First-principles data

We ran DFT (PBEsol) on Na2LiSe3 (Cmcm) (on the lattice of Na2LiS3) and found that its calculated electronic band gap is 0.00 eV.
We ran DFT (PBEsol) on Ni2MnGa (Fm-3m) and found that its net spin moment is 1.02 μ_B/atom. Experimentally, it has a saturation moment per atom of 1.04 μB (L21, spontaneous magnetisation at 4.2 or 5 K).
When cubic InBSF$_{4}$ (F$\bar{4}$3m) is calculated with DFT (PBE), the ΔE$_{f}$ is -1.88 eV atom⁻¹.
We ran SevenNet-l3i5 (machine-learned potential) on hexagonal Ca$_{3}$TiCAs$_{2}$ (P$\bar{6}$m2) (remark: doubtful: it relaxed to a cell whose proportions differ from the given one's by over 8%) and found that its V/N is 22.8 A^3/atom.
When tetragonal CdF$_{2}$ (P4$_{2}$/mnm) is calculated with DFT (PBE), the static dielectric constant is 7.6. In the lab, CdF2 (cubic fluorite, Fm-3m) shows a static permittivity of 8 (radio-frequency impedance).
We ran PBE+U on tetragonal Ba$_{2}$TiSnO$_{6}$ (P4/mmm) (ε$_{biax}$ = -3% in the (110) plane, all other strains zero) and found that its calculated minimum direct energy gap is 2.286 eV.
We ran GW (G0W0 from PBE) on wurtzite ZnTe (P6$_{3}$mc) and found that its calculated minimum direct energy gap is 1.950 eV. As measured, ZnTe (P63mc) has a band gap of 2.3 eV (nanostructure, micro-photoluminescence of single nanowires at room temperature).
We ran DFT (PBE) on hexagonal WN$_{2}$ (P$\bar{6}$m2) (uniaxially strained by -1% along [1$\bar{1}$00]) and found that its softest optical mode frequency at q = 0 (negative if unstable) is 555.9 cm-1, its ⟨ε$_{∞}$⟩ is 13.85 and its long-wavelength refractive index n$_{∞}$ averaged over polarisation directions is 3.721.
We ran rVV10 on monoclinic W$_{2}$Mo$_{2}$Se$_{7}$Te (Cm) (ε$_{biax}$ = +1.5% in the (100) plane, all other strains zero) and found that its strain energy E$_{s}$ is 5.783 meV per atom and its average in-plane stress (tensile positive) is 2.736 GPa.
When cubic Ca$_{2}$Ge (ε$_{biax}$ = +4.5% in the (001) plane, all other strains zero) is calculated with DFT (PBE) (remark: doubtful), the static dielectric constant is 22.0.
We ran r2SCAN meta-GGA on tetragonal NaAlSi (P4/nmm) and found that its electronic DOS in a window of about ±0.2 eV centered on the Fermi energy is 0.097 states/eV per atom.
We ran MACE-MPA-0 (machine-learned potential) on cubic SrNbO$_{3}$ and found that its V/N is 13.6 A^3/atom. In experiments on SrNbO3 (Pnma), the volume is 13.07 Å³/atom (diffraction).
When hP12-WB$_{2}$ (P6$_{3}$/mmc) (8 GPa) is calculated with DFT (PBE), the electronic DOS in a window of about ±0.4 eV centered on the Fermi energy is 0.265 states/eV per atom.
When ZrTaC2 (P4/mmm) is calculated with DFT-LDA, the ΔE$_{f}$ is -0.86 eV atom⁻¹.
When monoclinic AgCrS$_{2}$ (C2/m) is calculated with DFT (PBE), the max. atomic spin moment m$_{s}$ is 2.920 Bohr magnetons. Experimentally, AgCrS2 (R3m) has an ordered moment of 2.66 μB (for Cr, 1.5 K, neutron powder diffraction).
We ran PET-OMat-S (machine-learned potential) on rhombohedral Sn$_{3}$Ge$_{4}$Si$_{3}$ (R3m) and found that its G$_{Hill}$ is 35.03 GPa, its modulus of elasticity (Hill average) is 86.30 GPa, its C$_{11}$ is 104.0 GPa, its C$_{12}$ is 30.11 GPa, its C$_{13}$ is 25.17 GPa and its C$_{33}$ is 114.1 GPa.